crystal	space group	case	method	remark	highest optical phonon frequency at Γ [cm⁻¹]	experiment
orthorhombic ordered Hg₀.₇₅Zn₀.₂₅S	Amm2	at 2 GPa	vdW-DF3-opt2	without LO-TO splitting	308	-
tetragonal LaMg₂Zn₂	I4/mmm	-	PET-MAD-S 1.6 (machine-learned potential)	without LO-TO splitting	273	-
cubic NbCo₂Cu	Fm3̄m	biaxially strained by +1.5% in the (001) plane	HSE06	without LO-TO splitting	250	-
orthorhombic TaW₃	Immm	-	rev-vdW-DF2	without LO-TO splitting	214	-
trigonal InAlMo₂O₈	P3̄m1	-	r2SCAN	without LO-TO splitting	1010	-
monoclinic ZrSe₂Br₂	C2/m	under biaxial strain of -3.6% in the (001) plane, other dimensions fixed	rVV10	without LO-TO splitting	302	-
orthorhombic WRh	Pmma	biaxially strained by -1.2% in the (010) plane	PET-OMat-S (machine-learned potential)	without LO-TO splitting	231	-
cubic Ti₂MoCu	Fm3̄m	-	EAM (force field)	without LO-TO splitting	240	-
D019 Ti₃Sn	-	-	PBEsol	without LO-TO splitting	270	-
rhombohedral Cs₂SnS₂O₈	R3̄m	-	PBEsol	without LO-TO splitting	1141	-
tetragonal NbMo₄Pt₂Cu	P4̄m2	-	HSE06	without LO-TO splitting	303	-
rock-salt scandium monoselenide	Fm3̄m	biaxially strained by +2% in the (001) plane	LDA	without LO-TO splitting	265	-
rhombohedral AgAl₄	R3̄m	+2% strain along [112̄0], no Poisson relaxation	EAM (force field)	without LO-TO splitting	278	-
rhombohedral Sb₃Ga₂N₄As	R3m	-	PBEsol	without LO-TO splitting	673	-
L12 FePd3	Pm-3m	+1.5% biaxial strain in the (110) plane	PBEsol	without LO-TO splitting	228	-
hexagonal HgP₂	P6₃/mmc	at 2 GPa	r2SCAN+D3(BJ)	without LO-TO splitting	547	-
cubic HfPtCuIn	F4̄3m	-	PBEsol	without LO-TO splitting	155	-
Pb2P2Te5	P-3m1	-	r2SCAN+rVV10	without LO-TO splitting	255	-
tetragonal Mg₂Y	I4/mmm	-	LDA	without LO-TO splitting	232	-
rhombohedral PbLa₂TiO₆	R3̄	-	PBEsol	without LO-TO splitting	642	-
orthorhombic sulfurous anhydride	Pmc2₁	-	HSE06+D3(BJ)	without LO-TO splitting	1288	SO2 (Aea2): highest zone-centre phonon = 1322 cm⁻¹ (infrared absorption)
tetragonal ordered AlP₀.₅As₀.₅	P4̄m2	at 4 GPa	PBEsol	without LO-TO splitting	441	-
Fe3Ni2	C2/m	-	r2SCAN	without LO-TO splitting	303	-
monoclinic CaTlSbBr₂Cl₄	C2	-	PBEsol	without LO-TO splitting	237	-
monoclinic Zr₃TiSe₂Te₆	P2/m	under biaxial strain of +2% in the (001) plane, other dimensions fixed	r2SCAN+D3(BJ)	without LO-TO splitting	236	-
perovskite gadolinium scandium oxide	-	+1% [100] uniaxial strain	PBEsol	without LO-TO splitting	648	unstrained GdScO3 (Pnma): highest zone-centre phonon = 669 cm⁻¹ (single crystal, polarized Raman scattering at room temperature)
tetragonal Ir₂CuAl	P4mm	-	PET-MAD-S 1.6 (machine-learned potential)	without LO-TO splitting	334	-
rhombohedral Hf₂AlC	R3m	-	PET-OMAD-S (machine-learned potential)	without LO-TO splitting	600	-
In3AlP2Sb2	Pmm2	-	PET-OMat-S+D3(BJ) (machine-learned potential)	without LO-TO splitting	361	-
MnFeNi10	C2/m	-	r2SCAN	without LO-TO splitting	306	-
tetragonal MoPt₃Al₂	P4/mmm	fixed MoRu₃Al₂ cell	PBEsol	without LO-TO splitting	369	-
lime (CaO)	-	biaxially strained by -2% in the (111) plane	r2SCAN	without LO-TO splitting	315	unstrained CaO (Fm-3m): highest zone-centre phonon = 311 cm⁻¹